Simulation summary

At the HSE level, rhombohedral Ga2SrAs2O7 in R32 shows a theoretical min. direct gap of 5.52 eV and a theoretical Eg (with SOC) of 5.37 eV.
At the HSE level, trigonal Bi4Mg5Ca in P-3m1 shows a theoretical min. direct gap of 0.63 eV.
According to HSE, orthorhombic Bi2SeS2 in Pnma has a theoretical min. direct gap of 1.92 eV.
According to HSE, rhombohedral InZnAsTe in R3m has a theoretical min. direct gap of 0.94 eV.
At the HSE level, chalcopyrite SnMgP2 shows a theoretical min. direct gap of 2.10 eV and a theoretical Eg (with SOC) of 2.09 eV.
According to HSE, monoclinic Ga4SiO8 in C2/m has a theoretical min. direct gap of 4.62 eV and a theoretical Eg (with SOC) of 4.60 eV.
At the HSE level, rhombohedral Bi2TeS2 in R3m shows a theoretical min. direct gap of 1.21 eV.
According to HSE, hexagonal GeSb4Te7 in P-3m1 has a theoretical min. direct gap of 0.59 eV.
According to HSE, monoclinic SnTi3O8 in P2 has a theoretical min. direct gap of 4.17 eV and a theoretical Eg (with SOC) of 4.01 eV.
At the r²SCAN level, cubic Ga2Ti6O in Fm-3m shows a theoretical min. direct gap of 0.21 eV and a theoretical Eg (with SOC) of 0.13 eV.
According to HSE, chalcopyrite MgSiAs2 in I-42d has a theoretical min. direct gap of 1.78 eV and a theoretical Eg (with SOC) of 1.73 eV. As measured, it has an optical gap of 1.83 eV (at an unstated temperature) and a band gap of 1.83 eV.
According to HSE, orthorhombic Sn2Mg3O7 in Cmc21 has a theoretical min. direct gap of 4.31 eV and a theoretical Eg (with SOC) of 4.24 eV.